Calculated properties

We ran r²SCAN on Fe_Co in cobalt platinum silicide (CoPtSi2) (Pmc21) (1 in 8) (remark: doubtful: it includes the strain energy of another functional's geometry) and found that its substitution energy E_sub is 0.6 eV. We ran MS2 on Sn_Ge (4-fold site) in HfBaGe2Cl (Cc) (25% Sn) and found that its density of electronic states g(E) within roughly 0.4 eV on either side of the Fermi level is 0.416 states/eV per atom. We ran SCAN on V_Pb× (site 2 of 3) in Pb5S3Se2 (C2/m) (30-atom cell, from the pure elements) (remark: doubtful: it includes the strain energy of another functional's geometry) and found that its E_f is 2.5 eV. We ran PET-MAD-S 1.6 (machine-learned potential) on the (11-20) facet of BeGeAs2 (R3m) (7.6 Å film) and found that its surface energy γ is 0.9 J m-2. We ran GGA-PBEsol on Na6ZnSn2 intermetallic (C2/m) and found that its lattice parameter a is 9.985 Å, its b is 5.429 Å, its c-axis length is 9.232 Å, its theoretical density is 2.955 g/cm^3, its average nearest-neighbour interatomic distance is 2.967 Å and its cell angle beta (conventional cell) is 98.18 degrees. When it is measured, a = 10.077, b = 5.473, c = 9.316 Å (single crystal, 293 K, single-crystal X-ray diffraction, on the paper's own axes). When the (001) facet of rocksalt lithium iodide (11.8 Å film) is calculated with HSE06@PBE, the IP is 6.6 eV. Experimentally, LiI (Fm-3m) has an ionisation energy of 7.3 eV (photoemission threshold). When a (111) film of ThTl3 (about 11 Å thick, with Lu for the outermost Th) is calculated with GGA-PBEsol (remark: doubtful), the density of electronic states g(E) within roughly 0.2 eV on either side of the Fermi level is 0.702 states/eV per atom. We ran PBE+D3(BJ) on a nanosheet of BiSbI6 (P312) (2 layers) and found that its energy of cleavage is 0.2 J m-2. When Cl substituting for C in HfZrC2 (R-3m) (1 in 14) is calculated with GGA-PBEsol, the density of electronic states g(E) within roughly 0.4 eV on either side of the Fermi level is 0.194 states/eV per atom. We ran GGA-PBEsol on SnCdPAs (R3m) (remark: doubtful) and found that its density of electronic states g(E) within roughly 0.2 eV on either side of the Fermi level is 0.092 states/eV per atom. We ran vdW-DF2 on the (11-20) facet of cadmium zinc selenide (CdZnSe2) (P3m1) (8.3 Å film) and found that its electron affinity χ is 4.7 eV. We ran GGA-PBE on the (11-20) facet of TaAl intermetallic (R-3m) (7.3 Å film) and found that its density of electronic states g(E) within roughly 0.2 eV on either side of the Fermi level is 0.695 states/eV per atom.